potassium copper niobium sulfide (K2CuNbS4) (Fddd)
functional: PET-MAD-S 1.6 (machine-learned potential)
mean atomic volume: 26.5 Å³/atom
experiment: volume 26.50 Å³/atom (diffraction)

Cd3Hg2S2Te3 (R3m)
functional: PBEsol
mean atomic volume: 30.3 Å³/atom

intermetallic Cu2NiIn (Cmcm)
functional: r2SCAN
mass per unit volume: 9.332 g/cm3
average nearest-neighbor distance: 2.551 angstrom
lattice parameter a: 5.279 angstrom
b-axis length: 9.421 angstrom
lattice parameter c: 4.302 angstrom
mean Cu–neighbor distance (12 nearest neighbors): 2.659 angstrom

intermetallic TiNb2Ru3 (P-3m1), (11-20) slab, 6.6-Å-thick slab
functional: PBEsol
N(E) within ~0.2 eV of EF: 0.734 states/eV per atom